Calculated properties

Within PBEsol, LaYV2O8 (space group I-4m2) (under 12 GPa) (remark: without LO-TO splitting) is found to have a top optical phonon of 957 cm⁻¹.
Within PET-OMAD-S (machine-learned potential), AgCu2Al (space group P-6m2) (remark: without LO-TO splitting) is found to have a top optical phonon of 325 cm⁻¹.
Within rVV10, LaBr2 (space group R3m) ((0001)-plane biaxial strain: +2.4%) (remark: without LO-TO splitting) is found to have a top optical phonon of 167 cm⁻¹.
Within r²SCAN, SiO2 (space group Ibam) (under uniaxial strain of -2.4% in the [100] direction) (remark: without LO-TO splitting) is found to have a top optical phonon of 1234 cm⁻¹. As measured, unstrained SiO2 (rutile (stishovite), P42/mnm) has a highest zone-centre phonon of 967 cm⁻¹ (Raman scattering).